First-principles data

Calculations on the (010) surface plane of Zr$_4$Co intermetallic [#72] (12.6 Å film) with DFT (r2SCAN) yield a N(E) within ~0.2 eV of E$_F$ of 1.110 states/eV per atom.
With hybrid DFT (HSE06), we obtain for the Ag$_2$TeS$_2$Se(010) surface [#36] (8.4 Å film) an EA of 3.76 eV.
With DFT (r2SCAN), we obtain for V substituting for W in WAs2 [C2/m] (1 in 12) a lattice parameter a of 9.078 Å, a b of 3.345 Å, a unit-cell parameter c of 7.683 Å, a mean distance between the dopant and its 11 nearest neighbours of 2.781 Å and a relative variation of the volume per atom of -0.489 %.
Calculations on the (001) surface plane of Ir$_2$Pt intermetallic [#63] (9.6 Å film) with DFT (LDA) yield a N(E) within ~0.2 eV of E$_F$ of 1.380 states/eV per atom.
With hybrid DFT (HSE06), we obtain for a N-on-C substitution (N$_\text{C}$) (next to 5 Hf and 1 Mo) in Hf$_3$MoC$_4$ (hafnium molybdenum carbide) [#2] (1 in 16) a substitution energy E$_{sub}$ of -1.74 eV.
Calculations on AlBiV$_2$O$_8$ (aluminum bismuth vanadium oxide) [#2] with PET-MAD-S 1.6+D3(BJ) (machine-learned potential) yield a Debye temperature from elastic constants of 415.4 K.
With rev-vdW-DF2, we obtain for beta-TcCl$_3$ a N(E) within ~0.4 eV of E$_F$ of 0.693 states/eV per atom.
With DFT (r2SCAN), we obtain for La$_2$Pt$_3$HgSn$_4$ intermetallic [#115] a calculated band gap of 0.00 eV.
Calculations on rhombohedral LaGaO3 [R-3c] with r2SCAN+rVV10 yield a calculated largest eigenvalue gap in the neighborhood of the Fermi level of 4.535 eV and a calculated gap between the highest occupied and lowest unoccupied levels of 4.535 eV. Experimentally, LaGaO3 (orthorhombic perovskite, Pnma) has a band gap of 4.4 eV.
With r2SCAN+rVV10, we obtain for a vanadium-on-Al substitution (site 1 of 3) in ZrGa2-type Al$_2$Ti (1 in 24) (remark: doubtful) a total spin magnetic moment of the cell of 1.199 Bohr magnetons.
Calculations on the (101) surface plane of Sc$_2$HfRu$_3$ intermetallic [#123] (6.0 Å film) with rev-vdW-DF2 yield a N(E) within ~0.2 eV of E$_F$ of 0.634 states/eV per atom.
Calculations on a neutral S-on-Si antisite defect (S$_\text{Si}$) in Sc$_5$SiS$_5$ [#12] (44-atom cell, from the pure elements) with hybrid DFT (HSE06) (remark: doubtful: it includes the strain energy of another functional's geometry) yield a ΔE$_f$ of -2.43 eV.
With DFT (LDA), we obtain for a neutral S vacancy (V$_\text{S}$) (next to 4 Mg) in MgCdS$_2$ (magnesium cadmium sulfide) [#160] (32-atom cell) a calculated largest eigenvalue gap in the neighborhood of the Fermi level of 0.862 eV and a calculated gap between the highest occupied and lowest unoccupied levels of 0.862 eV.
With r2SCAN+rVV10, we obtain for BaSr$_2$Ag$_3$O$_6$ (barium strontium silver oxide) [#12] a N(E) within ~0.4 eV of E$_F$ of 0.159 states/eV per atom.
Calculations on a Fe-on-Cd substitution (Fe$_\text{Cd}$) in orthorhombic CdP$_2$ (1 in 8) with DFT (PBEsol) yield a total spin magnetic moment of the cell of 4 Bohr magnetons and a largest single-site spin moment (m$_{max}$) of 2.859 Bohr magnetons.
With AM05, we obtain for a Br-on-Cl substitution (Br$_\text{Cl}$) (1-fold site) in K$_2$NbCl$_6$ (potassium niobium chloride) [#128] (1 in 24) a N(E) within ~0.4 eV of E$_F$ of 0.802 states/eV per atom.
With SOGGA, we obtain for Ti$_2$IrGe$_2$ (titanium iridium germanide) [#128] (remark: doubtful: it includes the strain energy of another functional's geometry) an E$_{form}$ of -0.73 eV atom⁻¹.
Calculations on Ta substituting for V in scheelite-type LuVO4 [I41/a] (1 in 4) with r2SCAN+D3(BJ)-ATM yield a calculated largest eigenvalue gap in the neighborhood of the Fermi level of 3.018 eV and a calculated gap between the highest occupied and lowest unoccupied levels of 3.018 eV. In experiments on undoped LuVO4 (I41/amd), the band gap is 3.87 eV (luminescence excitation spectra).
With hybrid DFT (HSE06), we obtain for a Co-on-P substitution (Co$_\text{P}$) in wurtzite-derived Zn$_2$PN$_3$ (1 in 6) a lattice parameter a of 9.362 Å, a b of 5.459 Å, a unit-cell parameter c of 4.967 Å, a mean distance between the dopant and its 4 nearest neighbours of 1.758 Å and a relative variation of the volume per atom of 0.936 %.
With DFT (r2SCAN), we obtain for a neutral Sn vacancy (V$_\text{Sn}$) (site 1 of 2) in GeSiCSn [#6] (32-atom cell, from the pure elements) a ΔE$_f$ of 0.05 eV.
Calculations on the (010) surface plane of BaCu$_2$Ga$_5$ intermetallic [#71] (17.7 Å film) with DFT (r2SCAN) yield a N(E) within ~0.2 eV of E$_F$ of 0.309 states/eV per atom.
Calculations on AlB2-type YB$_2$ with TM yield a N(E) within ~0.4 eV of E$_F$ of 0.336 states/eV per atom.
With DFT (r2SCAN), we obtain for the (010) surface of BaRh2In5 [Immm] (19.5 Å film) an E$_{vac}$ − E$_F$ of 3.68 eV.
Calculations on a Pt-on-Co substitution (Pt$_\text{Co}$) (11-fold site) in CuCo$_2$Sn$_2$ intermetallic [#13] (1 in 12) with PBEsol+DMFT yield a largest long-lived d-shell local moment in the paramagnetic state of 0.299 Bohr magnetons and a maximum instantaneous local moment of a d shell of 1.387 Bohr magnetons.